Computed values

PBE predicts that a neutral K vacancy defect (site 1 of 3) in monoclinic K₆O₇Si₂ [P2₁/c, no. 14] (30-atom cell, chemical potentials of the pure elements) has a formation energy of 3.18 eV.
PBE predicts that the (001) surface of γ-LiFeO2 [I41/amd] (6.3 Å film) (remark: not the ground state) has a density of states within about 0.2 eV of the Fermi level of 0.391 states/eV per atom, a spin polarisation near the Fermi level of -31.63 % and a largest spin moment on one atom of 3.577 μB.
revTPSS predicts that neutral Sn on the Si site (next to 2 Si and 2 Sn) in orthorhombic ordered Si₀.₅Ge₀.₂₅Sn₀.₂₅ [Pmm2, no. 25] (32-atom supercell at +2% (001) epitaxial strain ({001} in tetragonal indexing), pure-element chemical potentials) (remark: doubtful: it includes the strain energy of another functional's geometry) has a formation energy of 0.21 eV.
PET-OMat-S (machine-learned potential) predicts that monoclinic Co₂Cu [P2/m, no. 10] has a shear modulus (Hill average) of 71.74 GPa and a Young's modulus (Hill average) of 189.6 GPa.
BLYP gives the (001) surface of rock-salt SnSe [Fm-3m] (12.0 Å film) an electron affinity of 3.20 eV. As measured, SnSe (orthorhombic (GeS-type, Pnma)) has an electron affinity of 4.03 eV ((100) face, photoemission plus optical absorption).
PBEsol predicts that LaRu3SiSb [P-6m2] has a lattice constant a of 5.745 Å, a lattice constant c of 3.796 Å, a density of 9.058 g/cm³, a mean distance to the nearest neighbour of 2.621 Å and a shortest distance between two atoms of 2.454 Å.
PBE gives the (010) facet of orthorhombic tantalum(V) oxide (Ta₂O₅) [Pmmn, no. 59] (slab thickness = 19.7 Å) an ionization energy of 5.59 eV.
AM05 predicts that tetragonal S₂Se₂TeZn₅ [I4̄m2, no. 119] has a formation energy of -0.55 eV/atom.
LDA predicts that the (110) facet of cubic MnZn [Pm3̄m, no. 221] (slab thickness = 6.2 Å) has a net magnetic moment of 1.72 μB/atom.
r2SCAN+rVV10 gives a sheet of MoReS4 [Pm] (2 layers) a work function of 4.57 eV.
rVV10 predicts that the (110) facet of tetragonal tin(IV) sulfide (SnS₂) [I4̄2d, no. 122] (slab thickness = 15.2 Å) (remark: doubtful: it includes the strain energy of another functional's geometry) has a surface energy of 0.65 J/m2.
PBEsol predicts that In incorporated on the Si sublattice (site 1 of 3) in orthorhombic ordered Si₀.₅Ge₀.₅ [Imm2, no. 44] (1 out of 15) has a lattice constant a of 3.963 Å, a lattice constant b of 3.962 Å, a lattice constant c of 16.69 Å, a mean distance from the doped site to its 4 nearest neighbours of 2.560 Å and a change in volume per atom of 1.827 %.